Computed values

r2SCAN+rVV10 run on LiH6AsO6 (space group R3) finished: ρ = 3.04 g cm⁻³, E_hull (compound itself excluded from the hull) = 12 meV atom⁻¹, cohesive energy = 3.86 eV per atom
HSE06 run on RbNaP2O6 (space group C2) finished: computed bandgap energy = 7.11 eV
RPBE run on O4RbScSi (space group I-4), compare: mixture finished: volume V from the Hammer–Hansen–Nørskov functional (RPBE) = 20.36 Å³/atom, energy of formation E_f at the RPBE level = -2.762 eV per atom
r2SCAN run on iron(II) aluminate (space group I41/amd) finished: atomic volume = 9.6 Å³/atom [measured: FeAl2O4 (Fd-3m): volume 9.69 Å³/atom (diffraction)]
HSE06 run on sodium lanthanum oxide (space group C2/c) finished: computed bandgap energy = 5.12 eV
r2SCAN run on FeMnP (space group Pm) finished: ρ = 6.59 g cm⁻³, E_hull (compound itself excluded from the hull) = 165 meV atom⁻¹, cohesive energy = 4.13 eV per atom, density of states at the Fermi level = 0.53 per eV per atom
r2SCAN run on BaAuSb2 (space group P21/m) finished: heat of formation = -0.69 eV per atom
HSE06 run on B2MgO6Si (space group R-3) finished: heat of formation = -2.66 eV per atom
HSE06 run on Ca3MgSe4 (space group I4/mmm) finished: computed bandgap energy = 3.16 eV
HSE06 run on pyrochroite manganese hydroxide finished: computed bandgap energy = 3.31 eV
r2SCAN run on PtSnY (space group I41md) finished: heat of formation = -0.98 eV per atom
HSE06 run on Cs2(OH)2·H2O (space group C2) finished: computed minimum direct band gap = 5.49 eV
r2SCAN+rVV10 run on CrOsBr8 (space group C2) finished: total magnetic moment per atom = 0.00 μ_B/atom
PBE run on rock-salt KBr (space group Fm-3m) finished: total magnetic moment per atom = 0.00 μ_B/atom
r2SCAN+U run on AsCoO4 (space group Imma) finished: ρ = 5.10 g cm⁻³
r2SCAN run on AsEu2Li2Sb (space group P21/m) finished: rigidity modulus = 31 GPa, Young's modulus of elasticity = 74 GPa